DFT results

compound  space group  case  functional  remark  result  experimental value
Se3 Sr4 Te1  Pmmm  -  mTASK  doubtful  mean electron effective mass 0.39 electron masses  -
Sn1 Zr1  P4/mmm  -  DFT (PBEsol)  -  resistivity times mean free path, ρλ (along c) 16.48 10⁻¹⁶ Ω m²  -
Cd5 Mg3 Se4 Te4  R3m  -  DFT (r2SCAN)  -  mean electron effective mass 0.16 electron masses  -
Ta2WRu  Fm-3m  -  hybrid DFT (HSE06)  -  theoretical band gap 0.00 eV  -
PtPd2Au  P4/mmm  on the lattice of PtPd2Cu  PBEsol+DMFT  -  theoretical band gap 0.00 eV  -
SiGe  P-3m1  -1.5% biaxial strain in the (0001) plane  BEEF-vdW  -  volume 21.5 Å³ per atom  -
C2 Mo3 N2 Ti1  I4/mmm  -  DFT (PBEsol)  without LO-TO splitting  highest zone-center phonon frequency 593 cm⁻¹  -
rutile VO$_2$  P4$_2$/mnm  under an applied pressure of 4.5 GPa  DFT (r2SCAN)  -  net magnetic moment 0.33 μB per atom  -
alpha-GeSe  -  (001) in-plane biaxial strain of -0.5%  r²SCAN+rVV10  -  volume 23.6 Å³ per atom  unstrained GeSe (Pnma): volume = 22.57 Å³/atom (diffraction)
beta-PbO$_2$  P4$_2$/mnm  (110) in-plane biaxial strain of +1.5%  hybrid DFT (HSE06)  -  volume 14.2 Å³ per atom  unstrained PbO2 (P42/mnm): volume = 13.88 Å³/atom (diffraction)
N1 Na1 O2  C2  -  hybrid DFT (HSE06)  doubtful: it relaxed to a cell whose proportions differ from the given one's by over 8%; without LO-TO splitting  highest zone-center phonon frequency 1435 cm⁻¹  N1 Na1 O2 (Imm2): highest zone-centre phonon = 1327 cm⁻¹ (powder, Raman)
B2 N1 P1  Pmn2$_1$  -  DFT (PBEsol)  -  elastic Debye temperature 1271 K; hole mass (harmonic mean over directions) 0.372 m_e  -
SnZrCl6  R-3  on the lattice of SnZrBr6  DFT (PBEsol)  -  theoretical band gap 2.22 eV  -
Mo2 W1  P$\bar{1}$  ε$_{biax}$ = +3% in the (010) plane, all other strains zero  EAM (force field)  -  lowest optical phonon at the zone centre (negative if imaginary) 109.8 cm⁻¹  -
C5 Ge2 Si3  R3m  -  MS1  -  density of states within about 0.2 eV of the Fermi level 0.213 states/eV per atom  -
γ'-MoC  -  at the lattice parameters of MoN  hybrid DFT (HSE06)  -  density of states within about 0.2 eV of the Fermi level 0.265 states/eV per atom  -
C1 Ge1 Pb4 Sn2  R3m  -  hybrid DFT (HSE06)  -  theoretical band gap 0.00 eV  -
AgZn2AlSe2S2  Fmm2  -  r²SCAN+D3(BJ)  -  static dielectric constant 8.6  -
Cl1 H1 K2 O1  P2$_1$/m  [001] axis strained uniaxially by -1%  DFT (r2SCAN)  -  theoretical smallest direct gap 4.521 eV  -
Nb3 W1  Pm$\bar{3}$n  -  vdW-DF3-opt2  -  volume 17.5 Å³ per atom  -
Ge3 Sn1  Cm  -  DFT (r2SCAN)  -  volume 25.7 Å³ per atom  -
CaCo2Si2  I4/mmm  -  hybrid DFT (HSE06)  -  density of states within about 0.4 eV of the Fermi level 0.228 states/eV per atom  -
Ca1 In1 Zn1  C2/m  -  hybrid DFT (HSE06)  -  theoretical band gap 0.00 eV  -
Al3 As2 P1  Imm2  -  DFT (PBEsol)  doubtful  mean electron effective mass 0.31 electron masses  -